{"formula": "monoclinic AgAlSe₂O₈", "sg": "C2/m, #12", "xc": "r²SCAN", "V/N [A^3/atom]": 13}
{"formula": "tetragonal Mg₄PdIn", "sg": "I422, #97", "xc": "r²SCAN", "lowest optical phonon frequency at Γ (imaginary shown as negative) [cm^-1]": 91.72}
{"formula": "tetragonal ZnFe₇N₂", "sg": "I4/mmm, #139", "xc": "PBEsol", "remark": "doubtful: two programs disagree under PBEsol", "magnetization M [μ_B/atom]": 1.5}
{"formula": "beta-molybdenum monoboride", "sg": "Cmcm, #63", "xc": "r²SCAN+SOC", "average DOS within approximately ±0.2 eV of the Fermi level [states/eV per atom]": 0.422, "average electron speed at the Fermi level [10⁵ m/s]": 6.051}
{"formula": "monoclinic Hg₃NI₃", "sg": "Pm, #6", "xc": "LAK", "remark": "doubtful: it includes the strain energy of another functional's geometry", "formation enthalpy [eV per atom]": 0.1}
{"formula": "rhombohedral Cd₇Se₅Te₂", "sg": "R3m, #160", "xc": "Stillinger-Weber (force field)", "Voigt–Reuss–Hill shear modulus [GPa]": 26.40, "polycrystalline Young's modulus (Hill) [GPa]": 67.17, "elastic stiffness c11 [GPa]": 85.05, "elastic stiffness c12 [GPa]": 31.31, "elastic stiffness c13 [GPa]": 29.32, "elastic stiffness c33 [GPa]": 92.22}
{"formula": "monoclinic La₄N₂S₃", "sg": "C2/c, #15", "case": "ε = +3% along [010], all other strain components zero", "xc": "PBEsol", "remark": "without LO-TO splitting", "top zone-centre optical mode [cm^-1]": 521}
{"formula": "L21 ScNi₂In", "xc": "PET-OMat-S (machine-learned potential)", "remark": "without LO-TO splitting", "top zone-centre optical mode [cm^-1]": 241}
{"formula": "monoclinic BiSb₃Se₄Te₂", "sg": "Pm, #6", "xc": "LDA", "V/N [A^3/atom]": 28}
{"formula": "monoclinic LuScGe₂O₇", "sg": "C2, #5", "xc": "r²SCAN", "lowest optical phonon frequency at Γ (imaginary shown as negative) [cm^-1]": 82.23, "mean electronic dielectric constant ε_∞": 3.480, "long-wavelength refractive index n_∞ averaged over polarisation directions": 1.865}
{"formula": "In2Ga3P3Se3", "sg": "Pmm2", "xc": "MACE-MPA-0 (machine-learned potential)", "V/N [A^3/atom]": 25}
{"formula": "cubic YSeCl", "sg": "F4̄3m, #216", "xc": "r²SCAN", "CBM effective mass [mₑ]": 0.75}
{"formula": "half-Heusler VNiSb", "case": "2.5 GPa", "xc": "PBEsol+DMFT", "theoretical energy band gap [eV]": 0.0}
{"formula": "CsCuC2", "sg": "P42/mmc", "case": "+1.5% uniaxial strain along [110]", "observed": "unstrained CsCuC2 (P42/mmc): highest zone-centre phonon = 1945 cm⁻¹ (powder, Raman)", "xc": "PBEsol", "remark": "without LO-TO splitting", "top zone-centre optical mode [cm^-1]": 1951}
{"formula": "orthorhombic Ag₃SeF₂", "sg": "Immm, #71", "xc": "MS-PBEl", "theoretical energy band gap [eV]": 0.0}
{"formula": "monoclinic Cu₂Tl₂Se₃S", "sg": "C2, #5", "case": "4 GPa", "xc": "r²SCAN", "V/N [A^3/atom]": 23}
{"formula": "tetragonal Ga₄BAs₅", "sg": "I4̄m2, #119", "xc": "r²SCAN", "V/N [A^3/atom]": 21}
{"formula": "orthorhombic Ga₂PN", "sg": "Pmc2₁, #26", "xc": "HSE06", "theoretical energy band gap [eV]": 1.0}
{"formula": "NiAgPb4", "sg": "P4/mmm", "xc": "HSE06", "theoretical energy band gap [eV]": 0.0}
{"formula": "monoclinic mercury(I) tungstate (Hg₂WO₄)", "sg": "C2/c, #15", "xc": "HSE06", "maximum phonon frequency at Γ (simulation cell) [cm^-1]": 940.0}
{"formula": "tetragonal MgGa₂PbN₄", "sg": "I4̄2m, #121", "case": "keeping the MgGa₂SnN₄ lattice", "xc": "PBEsol", "remark": "without LO-TO splitting", "top zone-centre optical mode [cm^-1]": 630}
{"formula": "orthorhombic AlB₂PAs₂", "sg": "Imm2, #44", "case": "uniaxially strained by +1.2% along [010]", "xc": "PBEsol", "lowest optical phonon frequency at Γ (imaginary shown as negative) [cm^-1]": 141.3, "κ_l,avg (300 K) [W m⁻¹ K⁻¹]": 92.43, "average lattice thermal conductivity of the isotopically pure crystal at 300 K [W m⁻¹ K⁻¹]": 93.27}
{"formula": "tetragonal BeCdGe₂As₄", "sg": "I4̄, #82", "case": "ε = +2% along [001], all other strain components zero", "xc": "r²SCAN", "strain-induced change in total energy [meV per atom]": 3.014, "uniaxial stress (+ tensile, − compressive) [GPa]": 2.122}
{"formula": "hexagonal molybdenum dinitride (MoN₂)", "sg": "P6̄m2, #187", "case": "(0001) plane strained biaxially by -3%, remaining dimensions unchanged", "xc": "PET-MAD-S 1.6 (machine-learned potential)", "lowest optical phonon frequency at Γ (imaginary shown as negative) [cm^-1]": 559.4}
{"formula": "rhombohedral CuBr₃", "sg": "R3̄m, #166", "xc": "HSE06", "theoretical lowest direct bandgap [eV]": 0.894}
{"formula": "tetragonal magnesium tin nitride (MgSnN₂)", "sg": "I4̄2d, #122", "observed": "MgSnN2 (alloy, Fm-3m): band gap = 2.3 eV", "xc": "mTASK", "theoretical energy band gap [eV]": 2.3}
{"formula": "trigonal MgZn₃Se₂Te₂", "sg": "P3m1, #156", "xc": "PBEsol", "remark": "doubtful", "mean electronic dielectric constant ε_∞": 7.470, "long-wavelength refractive index n_∞ averaged over polarisation directions": 2.733}
{"formula": "MgPtAl5", "sg": "P4/mmm", "xc": "PBEsol", "remark": "without LO-TO splitting", "top zone-centre optical mode [cm^-1]": 328}
{"formula": "trigonal HfZr₂S₃Se₃", "sg": "P3m1, #156", "xc": "rVV10", "CBM effective mass [mₑ]": 0.62}
{"formula": "trigonal Rb₂LiAlF₆", "sg": "P3̄m1, #164", "case": "(112̄0) biaxial strain, ε = -2%", "xc": "HSE06+BSE", "binding energy of the first direct exciton [eV]": 1.651, "real part of the complex refractive index at 589 nm with excitonic effects": 1.463}
{"formula": "BiAsO4", "sg": "I41/a", "case": "-0.5% biaxial strain in the (110) plane", "xc": "HSE06", "theoretical lowest direct bandgap [eV]": 4.540}
{"formula": "orthorhombic W₂Mo₂Al₃Pt", "sg": "Cmm2, #35", "case": "keeping the W₂Mo₂Ir₃Pt lattice", "xc": "r²SCAN", "average DOS within approximately ±0.2 eV of the Fermi level [states/eV per atom]": 0.526}